| Formula | Space group | observed | Theory | Result |
|---|---|---|---|---|
| Co4Nb2O9 | #165 | a = 5.177, c = 14.168 Å (Nb2Mn4O9 type) | DFT-LDA | a 4.739 Å; c 14.374 Å |
| cadmium antimonide (CdSb) | #61 | a = 6.47 Å (300 K, on the paper's own axes) | rVV10 | a 6.674 Å; cell parameter along the b axis 8.447 Å; c 8.738 Å |
| Cs2Hg6S7 | #102 | a = 13.958, c = 4.159 Å (tetragonal) | optB88-vdW | a 14.182 Å; c 4.222 Å |
| NaInSe2 | #166 | a = 3.972, c = 20.89 Å (powder, X-ray diffraction) | rVV10 | a 4.067 Å; c 20.975 Å |
| yttrium hexaboride (YB6) | #221 | a = 4.102 Å (CaB6 type, polycrystal, prepared by borothermal method) | GGA-PBEsol | a 4.075 Å |
| thallium cadmium sulfate (Tl2Cd2(SO4)3) | #198 | a = 10.385 Å (langbeinite) | revPBE | a 10.774 Å |
| Nb3Ir | Pm-3n | a = 5.135 Å (experimental value quoted from ICSD 640833) | vdW-DF3-opt2 | a 5.136 Å |
| MnP-type iridium monosilicide | #62 | a = 5.558, b = 3.211, c = 6.273 Å (diffraction, on the paper's own axes) | HSE06 hybrid DFT | a 5.563 Å; cell parameter along the b axis 3.140 Å; c 6.359 Å |